Comparing methods with experiment: volume

U2SiO8·2H2O (Fddd). Calculations give 12.52 Å³/atom with the RPA on the volume (on r2SCAN's orbitals), 12.73 Å³/atom with r2SCAN and 12.54 Å³/atom with r2SCAN+rVV10. In the lab it is 12.83 Å³/atom (diffraction).

ZrO2 (Pca21). Calculations give 11.6 Å³/atom with PBE, 11.24 Å³/atom with PBEsol and 11.29 Å³/atom with HSE06. Experiment gives 11.28 Å³/atom (diffraction).

C2H10Cl2N2Pt (P4/mnc). Calculations give 9.77 Å³/atom with r2SCAN+rVV10. In the lab it is 10.24 Å³/atom (293 K, diffraction).

SiCCl3F3 (C2/m). Calculations give 20.76 Å³/atom with r2SCAN+D4, 21.5 Å³/atom with SevenNet-l3i5+D3(BJ) (machine-learned potential) and 18.43 Å³/atom with LDA. Measurements give 21.24 Å³/atom (diffraction).

C6H14I4N2O2Zn (P-1). Calculations give 14.07 Å³/atom with r2SCAN+rVV10. In the lab it is 14.78 Å³/atom (293 K, diffraction).

C14H4N4F6 (P-1). Calculations give 10.51 Å³/atom with r2SCAN+rVV10, 10.91 Å³/atom with PET-MAD-S 1.6+D3(BJ) (machine-learned potential) and 10.87 Å³/atom with r2SCAN+D3(BJ)-ATM+SOC. Measurements give 11.05 Å³/atom (100 K, diffraction).

C8H9ClN4O (P-1). Calculations give 9.48 Å³/atom with r2SCAN+rVV10. Experiment gives 9.90 Å³/atom (120 K, diffraction).

LiInI4 (P21/c). Calculations give 37.79 Å³/atom with r2SCAN+rVV10. Experiment gives 40.04 Å³/atom (diffraction).

Na3Fe2Se4 (Pnma). Calculations give 23.53 Å³/atom with r2SCAN. Measurements give 23.45 Å³/atom (diffraction).

Ba2TiO4 (P21/c). Calculations give 17.81 Å³/atom with HSE06, 17.77 Å³/atom with r2SCAN and 17.78 Å³/atom with PBE0. Measurements give 17.65 Å³/atom (diffraction).

BaEr2ZnO5 (Pnma). Calculations give 12.81 Å³/atom with LDA, 13.23 Å³/atom with PBEsol and 13.45 Å³/atom with r2SCAN. Experiment gives 13.72 Å³/atom (diffraction), 13.61 Å³/atom (diffraction) and 13.70 Å³/atom (diffraction).

LaNi3In6 (Pmmn). Calculations give 20.59 Å³/atom with PBE and 20.11 Å³/atom with r2SCAN. Experiment gives 20.12 Å³/atom (diffraction).

rock-salt RbBr (Fm-3m). Calculations give 43.21 Å³/atom with PBE, 42.33 Å³/atom with PBE0 and 40.13 Å³/atom with PBEsol. Experiment gives 40.65 Å³/atom (diffraction).

C12H16N6O10 (P-1). Calculations give 8.35 Å³/atom with r2SCAN+rVV10. Experiment gives 8.83 Å³/atom (293 K, diffraction).

ThNi2H2 (P6/mmm). Calculations give 11.02 Å³/atom with PBEsol, 10.79 Å³/atom with LDA and 11.29 Å³/atom with r2SCAN. Experiment gives 10.25 Å³/atom (diffraction).

calcite-type MgCO3. Calculations give 8.927 Å³/atom with LDA, 9.28 Å³/atom with r2SCAN and 9.33 Å³/atom with PBE0. In the lab it is 9.31 Å³/atom (297 K, diffraction).